Compound	Symmetry	System	Method	Remark	Result	experimental value
wurtzite aluminum nitride	-	-	PET-MAD-S 1.6 (machine-learned potential)	-	volume per atom 10.4 Å³ per atom	volume = 10.43 Å³/atom (diffraction)
ordered W0.75Mo0.25O3	P4mm, #99	neutral tungsten-site vacancy (site 1 of 3), 32 atoms/cell	DFT (PBE)	doubtful: the moment doesn't fit the electron count, so bands are partly filled on this k-mesh	total spin moment ms of the cell 5.777 μ_B; largest single-site spin moment (m_max) 1.212 μ_B	-
Pb2NiWO6	Fm-3m	-	DFT (PBEsol)	-	E_f -1.52 eV/atom	-
KCdSb	P4/nmm, #129	neutral cadmium-site vacancy, 24 atoms/cell	r2SCAN meta-GGA	doubtful: the moment doesn't fit the electron count, so bands are partly filled on this k-mesh	total spin moment ms of the cell 0.665 μ_B; largest single-site spin moment (m_max) 0.062 μ_B	-
In5GaSe6	Cm, #8	-	PBE+D3	doubtful: it includes the strain energy of another functional's geometry	E_f -0.58 eV/atom	-
gray arsenic	-	substitutional tin impurity, sublattice concentration 1/32	PBE+D3(BJ)	doubtful: it includes the strain energy of another functional's geometry	ΔE_sub 0.07 eV	-
(0 0 1) theta-aluminum oxide surface	-	21.9 Å thick layer	HSE06@PBE	-	computed minimum direct band gap 4.709 eV	bulk Al2O3 (hR10, R-3c): band gap = 8.7 eV (ceramic, >99% purity)
ZnCr2O4	Fd-3m	neutral O vacancy, 28-atom cell, from the pure elements	DFT (PBE)	not the ground state; doubtful: it includes the strain energy of another functional's geometry	defect formation energy 4.53 eV	-
Sc2GaN3	P-3m1	(10-10) surface, 5.5 Å film	DFT (PBE)	-	average nearest-neighbor distance ⟨dNN⟩ 1.969 angstrom; vertical distance between the film's topmost and bottommost nuclei 5.108 angstrom; smallest interatomic separation 1.861 angstrom	-
chromium niobate	I-4m2, #119	substitutional nitrogen impurity at the oxygen site (next to 1 Cr and 2 Nb), with 5% nitrogen	DFT (PBEsol)	-	average DOS within approximately ±0.4 eV of the Fermi level 0.293 states/eV per atom; spin polarization near the Fermi level 95.14 %; total spin moment ms of the cell 13.99 μ_B; largest single-site spin moment (m_max) 2.605 μ_B	-
Sc2HfZrCo4In2	Amm2, #38	-	DFT-LDA	-	average DOS within approximately ±0.4 eV of the Fermi level 0.979 states/eV per atom; E_mix (ref. ScZrCo2In and ScHfCo2In, both Cmmm) 0.270 meV/atom	-
(1 0 0) Si5C3Ge2 surface	C2, #5	15.3 Å thick layer	DFT-LDA	-	conduction band minimum below the vacuum level 4.41 eV	-
NbVO5	Pnma, #62	substitutional tin impurity at the vanadium site, sublattice concentration 1/4	HSE06 hybrid DFT	-	computed maximum bandgap in the neighbourhood of the Fermi energy 2.140 eV; computed HOMO-LUMO energy gap ΔEHL 0.000 eV	-
TiNbAlC	P-6m2, #187	-	rSCAN	-	average DOS within approximately ±0.4 eV of the Fermi level 0.321 states/eV per atom	-
IrPtPd2Si4	Pm, #6	neutral palladium-site vacancy (next to 2 Pd, 2 Pt and 6 Si), 32 atoms/cell	r²SCAN+rVV10	-	average DOS within approximately ±0.4 eV of the Fermi level 0.221 states/eV per atom	-
(11-20) PbSi5 surface	P3m1, #156	8.0 Å thick layer	PET-OMAD-S (machine-learned potential)	-	specific surface energy 1.01 J/m²	-